First-principles data

Calculations on Zn4P6N12Te (I-43m) with r²SCAN yield a mean Bader basin volume V_Bader of Zn of 11.7 Å3, a mean Bader basin volume V_Bader of P of 3.4 Å3, a mean Bader basin volume V_Bader of N of 15.0 Å3 and a mean Bader basin volume V_Bader of Te of 39.4 Å3.
With r²SCAN, we obtain for tetragonal ordered Mg0.5Zn0.5SiAs2 (No. 82) a B_0 of 71 GPa.
Calculations on monoclinic Na2ErScTe4 (No. 10) with r²SCAN+rVV10 yield a density-of-states mass of conduction electrons of 1.3 m_e, an effective density of states in the conduction band at 300 K of 3.5e+19 per cm³, a splitting between the lowest and second-lowest conduction bands of 0.00 eV, a hole effective mass m_h* of 0.48 m_e, a m_h* (DOS) of 0.87 m_e and an effective density of states in the valence band at 300 K of 2e+19 per cm³.
With r²SCAN+U+rVV10, we obtain for monoclinic KCuFeCl5 (No. 15) an electron band mass of 3.10 m_e.
Calculations on Ni3Cu (R-3m) with r²SCAN yield a worst-axis ρ_0λ of 6.99 ×10⁻¹⁶ Ω m² and a spin polarization P of the electric current of 32 %.
With r²SCAN, we obtain for triclinic Co4Ni7Ir (No. 2) a worst-axis ρ_0λ of 10.6 ×10⁻¹⁶ Ω m² and a spin polarization P of the electric current of 48 %.
Calculations on MoIr5 (P-62m) with r²SCAN yield a V/N of 14.3 Å³/atom.
With r²SCAN+rVV10 shifted to the HSE06 gap, we obtain for monoclinic Al2SeS2 (No. 12) a static refractive index n(0) of 2.37, an optical dielectric constant of 5.60, a refractive index at 589 nm of 2.47, a long-wavelength refractive-index anisotropy of 0.105, a Δn(589 nm) of 0.123 and a constringence of 17.
With r²SCAN, we obtain for orthorhombic Nb3CuN (No. 63) a worst-axis ρ_0λ of 18.3 ×10⁻¹⁶ Ω m².
Calculations on monoclinic Hf4Mo2Ga3C3 (No. 15) with r²SCAN yield an electron occupation of the 4p subshell per gallium atom of 2.2, an occupied Ga 4p band center relative to the Fermi level of -3.11 eV, an electron occupation of the 2p subshell per carbon atom of 3.2 and an occupied C 2p band center relative to the Fermi level of -4.49 eV.
Calculations on hexagonal LaAlGe (No. 187) with r²SCAN yield a plasma frequency of 2.31 eV, an RMS Fermi velocity of 4.91 ×10⁵ m/s, a figure of merit ρ_0λ of 48.3 ×10⁻¹⁶ Ω m², a ħω_p,min of 2.14 eV, a largest intraband plasma frequency of 2.39 eV and a best-axis ρλ of 45.9 ×10⁻¹⁶ Ω m².
Calculations on SrLaMg2 (P4/mmm) with r²SCAN yield a plasma frequency of 1.79 eV, an RMS Fermi velocity of 2.55 ×10⁵ m/s, a figure of merit ρ_0λ of 42.8 ×10⁻¹⁶ Ω m², a ħω_p,min of 1.57 eV, a largest intraband plasma frequency of 2.17 eV and a best-axis ρλ of 31.9 ×10⁻¹⁶ Ω m².
Calculations on monoclinic BaNiFeF7 (No. 9) with r²SCAN+U yield a B_0 of 66 GPa.
Calculations on orthorhombic NiTeO3 (No. 62) with r²SCAN+U yield a ratio of bulk modulus to shear modulus of 1.72, a longitudinal wave speed c_L of 5.53 km s⁻¹, a transverse sound velocity of 3.16 km s⁻¹, a v_m of 3.51 km s⁻¹, a Debye temperature T_D of 460 K and a minimum lattice contribution to the thermal conductivity of 1.3 W/(m K).
Calculations on monoclinic Ti3Te2Se2 (No. 12) with r²SCAN (remark: metallic, and in good metals electrons carry most of the heat) yield a ratio of bulk modulus to shear modulus of 1.37, a longitudinal wave speed c_L of 4.25 km s⁻¹, a transverse sound velocity of 2.58 km s⁻¹, a v_m of 2.85 km s⁻¹, a Debye temperature T_D of 300 K and a minimum lattice contribution to the thermal conductivity of 0.65 W/(m K).
With r²SCAN+U, we obtain for triclinic CuMg2TeO6 (No. 1) a largest sphere-integrated spin magnetisation of 0.73 Bohr magnetons.
Calculations on triclinic CaAl2Si2O8 (No. 2) with r²SCAN shifted to the HSE06 gap yield a refractive index at 36° from [001] at a wavelength of 589 nm of 1.56, an index of refraction at 27° to the b-axis for a wavelength of 589 nm of 1.58 and a refractive index at 54° from [001] at a wavelength of 589 nm of 1.58.
With r²SCAN, we obtain for monoclinic Ca2Pt6As (No. 12) an elastic shear modulus of 51.6 GPa, a Young's modulus of 139 GPa, a transverse contraction ratio of 0.35, a ρ_calc of 13.6 g/cm^3, an inverse volume compressibility of 152 GPa and a universal elastic anisotropy (A_U) of 0.67.
With r²SCAN, we obtain for rhombohedral Ag8Ga6Sn (No. 148) a reflectance at 450 nm of 77 %, a reflectance at 550 nm of 79 %, a reflectance at 633 nm of 80 % and a reflectance at 650 nm of 80 %.
With HSE, we obtain for cubic Fr2LiEuCl6 (No. 225) a calculated minimum direct band gap of 2.36 eV.
Calculations on Rb2CeSnSe4 (P2/m) with r²SCAN+rVV10 yield an E_f of -1.41 eV atom⁻¹.
With r²SCAN+rVV10, we obtain for orthorhombic RbMnAuS2 (No. 67) an Au–S nearest-neighbor distance of 2.33 Å, a Mn–S nearest-neighbor distance of 2.42 Å and a Rb–S nearest-neighbor distance of 3.37 Å.
With r²SCAN, we obtain for hexagonal ordered PdIn0.5Ga0.5 (No. 194) an absorption cross section per unit volume of a small sphere in water from 400 to 700 nm of 16 μm²/μm³ and an absorption cross section per unit volume of a small sphere in water from 700 to 1350 nm of 5.2 μm²/μm³.
Calculations on monoclinic Sc2(SeO3)(SeO4)(TeO3) (No. 14) with r²SCAN shifted to the HSE06 gap yield an E_onset (direct absorption, α = 1/μm) of 5.46 eV, a calculated offset of the absorption onset above the band gap of 0.08 eV, an E_onset (direct absorption, α = 10/μm) of 5.79 eV, a direct-transition absorption coefficient α(589 nm) of 0.00 per μm and an ideal solar cell efficiency for a 0.5 μm thick absorber with direct absorption only of 0.0 %.
Calculations on orthorhombic Ca2FeB10 (No. 55) with r²SCAN yield a magnetization M of 0.00 μB/atom.
Calculations on FrPaBr6 (R-3m) with r²SCAN+rVV10 yield an E_f of -1.72 eV atom⁻¹.
Calculations on tetragonal Ir2PdGa3 (No. 123) with r²SCAN yield a hyperbolic bandwidth of 0.00 eV and a mean ε2 over 800–2500 nm (interband only, no Drude term) of 20.
With r²SCAN, we obtain for YMoN3 (P21/m) an elastic modulus c11 of 184 GPa, an elastic modulus c12 of 95.9 GPa, an elastic modulus c13 of 92.0 GPa, an elastic modulus c22 of 251 GPa, an elastic modulus c23 of 113 GPa and an elastic modulus c33 of 182 GPa.
With r²SCAN, we obtain for Ru2As3 (C2/m) an E_f of -0.31 eV atom⁻¹.
With r²SCAN, we obtain for CaAg6Ga2 (P4/mmm) a principal component of the electric field gradient at the calcium site of 0.41 ×10²¹ V/m², an asymmetry parameter of the electric field gradient at Ca of 0.00, a magnitude of the Ca quadrupole coupling constant of 0.403 MHz, a highest-frequency Ca NQR line of 0.086 MHz, a principal component of the electric field gradient at the gallium site of -1.87 ×10²¹ V/m² and an asymmetry parameter of the electric field gradient at Ga of 0.00.
With GW (G0W0 from r²SCAN), we obtain for cubic SrIn2O4 (No. 227) a calculated VBM–CBM gap of 3.70 eV. In the lab, SrIn2O4 (Pnma) shows an optical gap of 3.8 eV (from a Tauc plot, at an unstated temperature, by diffuse reflectance, on a powder).
Calculations on orthorhombic SrMn3(PO4)3 (No. 74) with HSE yield a calculated VBM–CBM gap of 1.68 eV.